Formula  Space group  experiment  Functional  Remark  ΔH_f [eV per atom]
lithium oxide  P4₂/mnm  Li2O (Fm-3m): formation enthalpy -598 kJ/mol, or -2.066 eV/atom (298 K, Kubaschewski thermochemical tables)  PBEsol  -  -1.83
Co₂Mn₂SiGe  Pmn2₁  -  PET-OMat-S (machine-learned potential)  -  -0.34
V2RhPt3  Pmm2  -  r2SCAN  -  -0.54
titanium monosulfide  I4₁md  TiS (NiAs type, P63/mmc): formation enthalpy -271.96 kJ/mol (298 K)  r2SCAN+D3(BJ)-ATM  -  -1.76
Al₃Zr₅  Fmmm  Al3Zr5 (I4/mcm): formation enthalpy -384 kJ/mol (Knudsen effusion)  MACE-MPA-0 (machine-learned potential)  -  -0.33
In₂Te₄S  C2/m  -  rev-vdW-DF2  -  -0.13
Ga₆N₃P₂As  C222  -  r2SCAN  -  -0.38
AlInSc  P-6m2  -  PET-OMat-S (machine-learned potential)  -  -0.35
Pd₄SrSi₂  P4₂/mnm  -  HSE06  doubtful: it includes the strain energy of another functional's geometry  -0.80
Hg₂Ag₃CuSi₂Se₄Te₄  C2  -  r2SCAN  -  -0.22
Ag₄Ca₃BaSe₂Te₂F₄  I4mm  -  optB88-vdW  doubtful: it includes the strain energy of another functional's geometry  -2.17
Ti₂ZrHf₃S₄Se₈  P1  -  HSE06+D3(BJ)  doubtful: it includes the strain energy of another functional's geometry  -1.54